First-principles data

Crystal & Symmetry & Case & Theory & Remark & Calculated smallest direct band-gap energy E_g,dir [eV] & experiment \\
\hline
Ba2V2Te2O11 & P21/m & - & AM05 & - & 3.27 & - \\
CsCdInTe3 & C2/c & on the r2SCAN+rVV10 structure & G0W0@r2SCAN, plus r2SCAN's shift by spin-orbit coupling & - & 2.34 & band gap = 1.78 eV (direct) \\
kesterite Cu2ZnGeS4 & - & - & RPBE & - & 0.43 & band gap = 2.07 eV (300 K, optical transmission) \\
cyanospinel K2Cd(CN)4 & - & - & HSE06 hybrid DFT & - & 7.79 & - \\
half-Heusler ZrCoSb & F-43m & - & optB88-vdW & - & 1.75 & - \\
K2FeGe3Se8 & No. 4 & - & r2SCAN0 & - & 3.31 & band gap = 1.95 eV (monoclinic) \\
Sr2SnS3F2 & Pnma & - & r2SCAN meta-GGA & - & 2.50 & - \\
chalcopyrite MnGeAs2 & - & - & r2SCAN meta-GGA & - & 1.41 & - \\
CsTmCdTe3 & No. 63 & - & rVV10 & 4f levels left out & 1.42 & band gap = 2.01 eV (orthorhombic) \\
NaSmP2S6 & No. 14 & on the r2SCAN structure & an optimally tuned hybrid & 4f levels left out & 4.58 & - \\
K3Cr2P3S12 & No. 14 & on the r2SCAN+rVV10 structure & B3LYP & - & 3.49 & - \\
Tl6SeI4 & No. 128 & on the r2SCAN+rVV10 structure & DD-r2SCANH with spin-orbit coupling & - & 2.05 & band gap = 1.86 eV (tetragonal, direct) \\
WCl4 & C2/m & - & r2SCAN+rVV10 & - & 0.47 & - \\
chalcopyrite CuAlS2 & - & on the r2SCAN structure & PBE0 & - & 3.86 & band gap = 3.5 eV (optical absorption and thermoreflectance) \\
Ba3Er2P4S16 & No. 60 & - & HSE06 hybrid DFT & 4f levels left out & 3.49 & - \\
Ba3P3O10Cl & No. 29 & on the r2SCAN structure & CAM-B3LYP & - & 10.10 & - \\